ScInAl₂O₆ (P-3m1)
functional: DFT-PBEsol
static permittivity: 13

LaAgOSe (P4/nmm)
functional: DFT-r2SCAN
lattice constant a: 4.129 Å
lattice constant c: 9.420 Å
density: 7.068 g/cm³
mean distance to the nearest neighbour: 2.582 Å
lab value: a = 4.125, c = 9.3 Å

Ca₂PF (Pmmn), +3% biaxial strain in the (001) plane
functional: evGW0@r²SCAN
calculated smallest direct gap: 2.830 eV

SbPO4 (Cmcm)
functional: DFT-HSE06
calculated smallest direct gap: 5.193 eV

YSbSe (I4/mmm)
functional: optB88-vdW
volume: 26 Å³ per atom

Cd₂Hg₂ZnTe₅ (R3m)
functional: Stillinger-Weber (force field)
shear modulus (Hill average): 17.45 GPa
Young's modulus (Hill average): 46.34 GPa
elastic constant C11: 73.02 GPa
elastic constant C12: 33.97 GPa
elastic constant C13: 30.13 GPa
elastic constant C33: 70.17 GPa

LaNiO3 (R-3c)
functional: DFT-HSE06
density of states within about 0.2 eV of the Fermi level: 0.233 states/eV per atom

WPd₂In (P4/mmm)
functional: OFR2
volume: 16 Å³ per atom

LiCdSb (F-43m)
functional: revPBE0
calculated smallest direct gap: 1.634 eV

Mg5CdSe6 (Cm)
functional: DFT-HSE06
energy of formation: -1.3 eV per atom

CaZnSn (P6₃mc), at 0.5 GPa
functional: DFT-HSE06
calculated band gap: 0.0 eV

LaIr2B2N (I4/mmm)
functional: DFT-HSE06
volume: 13 Å³ per atom

Mg2CdSe3 (Cmc21)
functional: DFT-HSE06
calculated band gap: 2.9 eV

Rb₂CrF₄ (I4/mmm)
functional: DFT-HSE06
remark: without LO-TO splitting
top optical phonon: 437 cm⁻¹

titanium diselenide (Fd-3m)
functional: CHGNet 0.3.0 (machine-learned potential)
volume: 23 Å³ per atom
lab value: TiSe2 (P-3m1): volume = 21.80 Å³/atom (diffraction)

K₂SrLa₃Ca₆ (I4mm)
functional: DFT-PBEsol
volume: 44 Å³ per atom

Sn₃Si₂Ge (Imm2)
functional: DFT-PBEsol
energy of formation: 0.1 eV per atom

Ta₃WNi₂ (Fmm2)
functional: DFT-r2SCAN
energy of formation: -0.2 eV per atom

Sc₂NbGaC (P4/mmm)
functional: PET-OMat-S (machine-learned potential)
shear modulus (Hill average): 78.74 GPa
Young's modulus (Hill average): 193.8 GPa
elastic constant C11: 224.9 GPa
elastic constant C12: 39.40 GPa
elastic constant C13: 61.74 GPa
elastic constant C33: 324.9 GPa

NaGeO₆I (P312), -3% biaxial strain in the (0001) plane
functional: DFT (LDA)
calculated smallest direct gap: 2.279 eV

Pb₃Nb₂O₈ (R-3m)
functional: MACE-MPA-0 (machine-learned potential)
energy of formation: -2.0 eV per atom

Sr₄Pd₄SbAs₃ (Imm2)
functional: r²SCAN+rVV10
remark: doubtful
density of states within about 0.4 eV of the Fermi level: 0.571 states/eV per atom

L12 NbRu₃, +2% uniaxial strain along [001]
functional: SCAN
calculated band gap: 0.0 eV
lab value: unstrained NbRu3 (phase not stated): band gap = 0 eV (a metal, no gap)

Cu₄GaAl₃ (P4/mmm)
functional: AM05
remark: doubtful: it includes the strain energy of another functional's geometry
energy of formation: -0.1 eV per atom

TaNb₃AsP₃ (Cm)
functional: AM05
density of states within about 0.4 eV of the Fermi level: 0.251 states/eV per atom

antifluorite dimagnesium carbide
functional: r²SCAN+D4
static permittivity: 15

AgCuMgSiSe₄ (I-4)
functional: DFT-r2SCAN
volume: 23 Å³ per atom

AgCd₂GaTe₄ (I-42m)
functional: PET-OMAD-S (machine-learned potential)
energy of formation: -0.3 eV per atom

Ge3S5Se (Cm), +3% biaxial strain in the (001) plane, other dimensions held
functional: rVV10
remark: without LO-TO splitting
top optical phonon: 340 cm⁻¹

Zn₃CdS₄ (Pm-3m)
functional: DFT-HSE06
remark: doubtful: the cell and its end members may not have kept one structure
energy of mixing from CdS and ZnS in the Fm-3m structure: 44.26 meV/atom

NaNbSe₂ (P6₃/mmc)
functional: DFT-PBEsol
calculated smallest direct gap: 1.220 eV

ScInS3 (P21/m)
functional: rev-vdW-DF2
energy of formation: -1.3 eV per atom